Computed values

formula	symmetry	case	theory	remark	result	measured
TaNb3PN3	Cm	-	r²SCAN	-	D(E) averaged from about 0.4 eV below to about 0.4 eV above EF 0.110 states/eV per atom; maximum zone-centre phonon frequency ω_max of the modelled cell 544.2 cm^-1; energy of mixing ΔE_mix (reference states: TaNb3P4 and TaNb3N4, both in space group Cm) 191.9 meV atom⁻¹	-
La2ZnO4	I4/mmm	-	PET-OMat-S (machine-learned potential)	without LO-TO splitting	top zone-centre optical mode 466 cm^-1	-
Ir5Co	P4/mmm	-	PBEsol+SOC	-	total magnetic moment per atom 0.23 μB/atom	-
delafossite PtCoO2	-	-1.5% equibiaxial strain in (10-10)	GGA-PBEsol	-	ΔE vs. the undeformed cell 8.119 meV atom⁻¹; ⟨σ∥⟩ (tension positive) -8.905 GPa	-
SrGeF6	Fm-3m	+2.4% equibiaxial strain in (111)	GGA-PBEsol	-	mean electronic dielectric constant ε∞ 1.873; n∞ (orientational average) 1.369; birefringence Δn (ne − no) -0.010	-
Ca3ZnAl3In2	P-62m	-	GGA-PBEsol	-	ΔHf -0.33 eV/atom	-
Ta5ZrCN2	P3m1	-	WC	doubtful: it includes the strain energy of another functional's geometry	ΔHf -0.94 eV/atom	-
TiTaZn2	P4/mmm	-	MACE-MPA-0 (machine-learned potential)	-	atomic volume 15.9 Å^3/atom	-
Sr3Ta2O8	R-3m	-	GGA-PBEsol	-	effective mass of electrons 0.42 mₑ	-
Bi2S3	R-3c	-0.8% uniaxial strain along [0001]	GGA-PBEsol	-	atomic volume 27.1 Å^3/atom	unstrained Bi2S3 (Pnma): volume 24.91 Å³/atom (diffraction)
Ag3AuSe2	R32	-	PET-OMat-S (machine-learned potential)	-	atomic volume 26.7 Å^3/atom	Ag3AuSe2 (I4132): volume 20.62 Å³/atom (diffraction)
corundum-type V2O3	R-3c	-3.6% biaxial (10-10) strain at constant perpendicular cell length	GGA-PBEsol	-	D(E) averaged from about 0.2 eV below to about 0.2 eV above EF 0.418 states/eV per atom; spin polarization near EF 22.48 %; largest local spin magnetic moment μ_spin 0.776 μ_B	unstrained V2O3 (R-3c): ordered moment 1.2 μB (for V)
D019 WCo3	P6_3/mmc	uniaxial strain ∥ [0001]: -3%, transverse dimensions constant	EAM (force field)	-	ΔE vs. the undeformed cell 13.27 meV atom⁻¹; uniaxial tensile stress (negative in compression) -12.19 GPa	-
Ba4SeTe3	Pmmm	-2.4% biaxial strain in the (001) plane, other dimensions held	r²SCAN	-	ΔE vs. the undeformed cell 12.46 meV atom⁻¹; ⟨σ∥⟩ (tension positive) -2.074 GPa	-
KNaBa2Br6	R3	-1.5% equibiaxial strain in (0001)	LDA	-	calculated minimum vertical band gap 4.226 eV	-
BaIrSnO6	P312	in the BaIrGeO6 lattice	HSE	-	largest local spin magnetic moment μ_spin 1.380 μ_B	-